- orthorhombic Co₂Pd₂Si [Cmmm]: PET-OMat-S (machine-learned potential) ΔEf -0.10 eV/atom
- monoclinic Zn₃N₂ (zinc nitride) [C2/m]: r2SCAN meta-GGA calculated E_gap 0.00 eV; vs measured: Zn3N2 (cubic, Ia-3): band gap 1.23 eV (film)
- triclinic C₂₀H₁₆ [P1̄], at 4.5 GPa: r²SCAN+D3(BJ) (remark: doubtful) me* 2.99 m₀
- orthorhombic PtCu₃ [Pmm2], -3% axial strain along [010] at fixed cross-section: TASK DOS within ~0.2 eV of EF 0.286 states/eV per atom, ⟨vF⟩ 7.205 10⁵ m/s
- NiAg2CuAl4 [P3m1]: HSE06 hybrid DFT (remark: doubtful: it includes the strain energy of another functional's geometry) ΔEf -0.21 eV/atom
- TaSi2C3 [P3m1], on the lattice of GeSi2C3: r²SCAN+rVV10 calculated E_gap 0.00 eV
- orthorhombic CsMg₃ZnPAs₂ [Pmm2]: GAM me* 0.20 m₀
- rhombohedral Sn₂HgZn₂Se₅ [R3m]: SevenNet-l3i5 (machine-learned potential) (remark: without LO-TO splitting) highest optical phonon frequency at Γ 195 cm^-1
- monoclinic Ca₃WO₆ (tricalcium tungstate) [P2₁/c], [100] axis strained uniaxially by +2.4%: LC-ωPBE calculated minimum vertical band gap 10.26 eV, optical transition energy (median) 15.74 eV
- BaCaGeS4 [P21/m]: r2SCAN meta-GGA atomic volume 25.7 Å^3/atom
- monoclinic C₂₂H₁₇N [C2], at 1 GPa: r²SCAN+D3(BJ) atomic volume 8.7 Å^3/atom; vs measured: C22H17N (C2) at ambient pressure: volume 9.67 Å³/atom (133 K, diffraction)
- Rb2SrCdP2 [P-4m2]: vdW-DF3-opt2 ΔEf -0.60 eV/atom